Simulation summary

- AlFeMnS₄ (space group No. 91): r2SCAN mean spins with what they induce (Mn) 4.59 μB, mean spins with what they induce (Fe) 4.59 μB
- C₁₄H₁₅N₅O₆ (space group No. 7): r2SCAN+rVV10 mean Bader charge (C) 0.49 e, mean Bader charge (H) 0.20 e, mean Bader charge (O) -0.98 e, mean Bader charge (N) -0.79 e
- Y5GaBi2 (space group Pbam): r2SCAN+rVV10 net spin moment (with spin-orbit coupling) 2.79 μB per formula unit
- AlAuPd₅ (space group No. 123): r2SCAN permittivity at 633 nm (ε1) -6.0, permittivity at 633 nm (ε2) 17
- cadmium dichloride (CdCl₂) (space group No. 164): r2SCAN+rVV10 mean Bader charge (Cd) 1.21 e, mean Bader charge (Cl) -0.61 e
- Ga₃Bi₅Cl₁₂ (space group No. 167): r2SCAN+rVV10 hole mass (in the ab plane) 11 m_e, hole mass (along c) 4.1 m_e
- MgPd9Bi2 (space group P4/mmm): r2SCAN states at the Fermi level per eV per atom of its element (Pd 4d) 0.22, states at the Fermi level per eV per atom of its element (Bi 6s) 0.016, states at the Fermi level per eV per atom of its element (Bi 6p) 0.16
- RbK3(SeO3)2 (space group P-3): r2SCAN shifted to the HSE06 gap refractive index at 589 nm (across c) 1.69, refractive index at 589 nm (along c) 1.58
- AlRhCoMn (space group No. 216): r2SCAN elastic constant (C11) 246 GPa, elastic constant (C12) 128 GPa, elastic constant (C44) 132 GPa
- BaAsF₁₀B (space group No. 62): r2SCAN shifted to the HSE06 gap refractive index at 589 nm (along a) 1.38, refractive index at 589 nm (along b) 1.38, refractive index at 589 nm (along c) 1.39
- V₂As (space group No. 64): r2SCAN resistivity times mean free path along worst axis 92.8 ×10⁻¹⁶ Ω m²
- WCaBO₅ (space group No. 15): r2SCAN+U gap slope with pressure -22.1 meV/GPa, theoretical gap slope with log volume 3.62 eV, theoretical least direct gap slope with log volume 3.64 eV, log moment slope with log volume 0.07, hydrostatic bulk modulus 164 GPa
- Rb3SbS3 (space group P213): r2SCAN+rVV10 distance to the next valence band 0.00 eV
- PbThAs₂O₈ (space group No. 12): r2SCAN field gradient Vzz (Pb) -18.5 ×10²¹ V/m², field gradient's asymmetry (Pb) 0.44, field gradient Vzz (Th) -52.7 ×10²¹ V/m², field gradient's asymmetry (Th) 0.34, quadrupole coupling size (Th) 3960 MHz, highest NQR line (Th) 1162 MHz
- AlGaAuZr (space group No. 47): r2SCAN absorption of a small sphere in water (400 to 700 nm) 13 μm²/μm³, absorption of a small sphere in water (700 to 1350 nm) 6.5 μm²/μm³
- Au₅Pd₂Ba₅ (space group No. 12): r2SCAN mean Bader charge (Ba) 1.28 e, mean Bader charge (Pd) -0.74 e, mean Bader charge (Au) -0.98 e
- KH₂C₁₀O₈S₄ (space group No. 2): r2SCAN volume 13.9 Å³/atom; vs lab value: volume 13.72 Å³/atom (293 K, diffraction)
- FeGa(BO3)2 (space group R-3): r2SCAN+U formation energy -2.31 eV/atom
- IrFe₂V (space group No. 123): r2SCAN permittivity at 633 nm (ε1) 13, permittivity at 633 nm (ε2) 54
- Zn₂TlCsCl₈ (space group No. 148): r2SCAN+rVV10 electron density of states mass 1.2 m_e, effective density of conduction states at 300 K 3.2e+19 per cm³, distance to the next conduction band 3.42 eV, hole mass 6.7 m_e, hole density of states mass 12 m_e, effective density of valence states at 300 K 1e+21 per cm³
- Mn₅Ge₃ (space group No. 140): r2SCAN mean Bader charge (Mn) 0.52 e, mean Bader charge (Ge) -0.87 e
- AgIrS₂O₈ (space group No. 12): r2SCAN mean Bader charge (Ag) 0.82 e, mean Bader charge (Ir) 1.65 e, mean Bader charge (S) 4.04 e, mean Bader charge (O) -1.32 e
- Sr₃Ga₃Ge₂NbO₁₄ (space group No. 150): r2SCAN electrons per atom (filled shells, Ga 4s) 0.5, band centre from the valence band top (filled shells, Ga 4s) -5.32 eV, electrons per atom (filled shells, Ga 4p) 0.7, band centre from the valence band top (filled shells, Ga 4p) -3.13 eV, electrons per atom (filled shells, Ge 4s) 0.6, band centre from the valence band top (filled shells, Ge 4s) -6.54 eV
- AgInB₂F₈ (space group No. 147): r2SCAN + SOC valence spin splitting 0.00 meV, valence spin splitting coefficient α 0.00 eV Å, conduction spin splitting 0.00 meV, conduction spin splitting coefficient α 0.00 eV Å